According to strained cells' levels (r2SCAN, without spin-orbit coupling), GeSiBr [P-3m1] (temperature: 300, bands: hse06, carriers: electrons, doping: 19) has an electron DP constant of 6.4 eV.
At the r2SCAN meta-GGA level, NiRhO3 [R-3] shows a largest site-resolved magnetic moment of 1.65 Bohr magnetons and a saturation magnetisation μ_0M_s of 0.69 T.
At the r2SCAN meta-GGA level, CaPrNiAlO6 [R3] shows a B_0 of 198 GPa.
At the r2SCAN+rVV10 level, KMnHTe [P3m1] shows a modulus of rigidity of 12 GPa and a Young's modulus E of 30 GPa.
At the r2SCAN meta-GGA level, Sr4Ga10Sn13 [I-43m] shows a mean atomic volume of 28 Å^3/atom.
At the r2SCAN+rVV10 level, Ca2PdV2O8 [P-1] shows a net spin moment of 0.0 μ_B/atom.
In the lab, MoTe2 (P63/mmc) shows a highest zone-centre phonon of 290 cm⁻¹ (micro-Raman). According to r2SCAN+rVV10, harmonic, MoTe2 [P-3m1] has a frequency of the lowest-lying optic mode at the Brillouin-zone centre (r²SCAN, imaginary taken as negative) of 20 cm⁻¹, a r2SCAN frequency of the highest-lying Γ phonon before the LO-TO correction of 292 cm⁻¹, a softest cell-doubling zone-boundary phonon in r2SCAN (imaginary frequencies given as negative) of -191 cm⁻¹, a largest imaginary phonon frequency from dispersion-corrected r2SCAN (given as negative, 0 if none) of -191 cm⁻¹ and a maximum phonon frequency (r2SCAN) of 292 cm⁻¹.
At the r2SCAN+rVV10, for the best-conducting or the mean polarisation level, In3Se4 [R-3m] (wavelength: 633, thickness: 10) (remark: above a zero of ε1 at 1.26 eV that is too damped to count) shows a lowest plasmon resonance energy (max-conductivity or avg. polarization) of 15.49 eV.